Simulation summary

BaO8P2Si (C2/m) ([010] axis strained uniaxially by -2%) was studied in B3LYP, where its calculated VBM–CBM gap equals 7.67 eV.
Within hybrid DFT (HSE06), calcium hydride (CaH2) (P42/mnm) is found to have a calculated VBM–CBM gap of 4.01 eV.
Within PBEsol+DMFT, CMo2N2Ta (Cm) is found to have a calculated VBM–CBM gap of 0.00 eV.
Measurements on GeO2 (P3121) find a band gap of 6.6 eV (hexagonal, quartz type). quartz-type GeO2 was studied in QSGW, where its calculated VBM–CBM gap equals 7.87 eV.
Experimentally, GaP (F-43m) has a band gap of 2.26 eV (approximate). gallium phosphide (GaP) was studied in DFT-PBEsol, where its calculated VBM–CBM gap equals 1.45 eV.
magnesium titanium selenide (MgTiSe3) (R-3) was studied in PBEsol+SOC, where its calculated VBM–CBM gap equals 0.16 eV.
Within r2SCAN0, ordered Hg0.5Cd0.5Te (Cm) is found to have a calculated VBM–CBM gap of 1.53 eV.
Mg2OS (Cmmm) (+5.4% [010]/[100] shear strain) was studied in PBE0, where its calculated VBM–CBM gap equals 3.98 eV.
Within HSEsol, RuPd5 intermetallic (P-62m) is found to have a calculated VBM–CBM gap of 0.00 eV.
Cl2HK (R-3m) was studied in DFT-PBEsol, where its calculated VBM–CBM gap equals 5.48 eV.
Measurements on unstrained V2O5 (orthorhombic layered (Pmmn)) find an optical gap of 2.3 eV (single crystal, 300 K, transmission EELS). V2O5 (P-1) (+2% uniaxial strain along [100], other dimensions held) was studied in DD-r2SCANH, where its calculated VBM–CBM gap equals 3.88 eV.
HgSe4SiTl2 (I-42m) was studied in TASK, where its calculated VBM–CBM gap equals 1.18 eV.
Within PBEsol+D3(BJ), cadmium zinc oxide (Cd2ZnO3) (Cc) is found to have a calculated VBM–CBM gap of 0.00 eV.
Within r2SCAN+SOC, Hf2InGa (Amm2) is found to have a calculated VBM–CBM gap of 0.00 eV.
MgK2ZnH2F4 (I4/mmm) was studied in r2SCAN+D4, where its calculated VBM–CBM gap equals 5.36 eV.
Within hybrid DFT (HSE06), Ta2WO8 (Cm) (+0.75% biaxial strain in the (001) plane) is found to have a calculated VBM–CBM gap of 2.97 eV.
ordered InP0.8As0.2 (I-4m2) was studied in DD-r2SCANH, where its calculated VBM–CBM gap equals 1.20 eV.
Ba2SrInN (P4/mmm) was studied in hybrid DFT (HSE06), where its calculated VBM–CBM gap equals 0.00 eV.
Within hybrid DFT (HSE06), nickel selenide (NiSe) (R-3m) is found to have a calculated VBM–CBM gap of 0.00 eV.
Within HSE12s, As4Ge2MgZn (I-4) is found to have a calculated VBM–CBM gap of 1.25 eV.
Within hybrid DFT (HSE06), CuInAg intermetallic (P21/m) is found to have a calculated VBM–CBM gap of 0.00 eV.
Within hybrid DFT (HSE06), RuRhSn4 intermetallic (I422) is found to have a calculated VBM–CBM gap of 0.00 eV.
Within hybrid DFT (HSE06), Mo5RhAl2 intermetallic (P-4m2) is found to have a calculated VBM–CBM gap of 0.00 eV.
Within BLYP, Hf4NiZn intermetallic (Cmmm) is found to have a calculated VBM–CBM gap of 0.00 eV.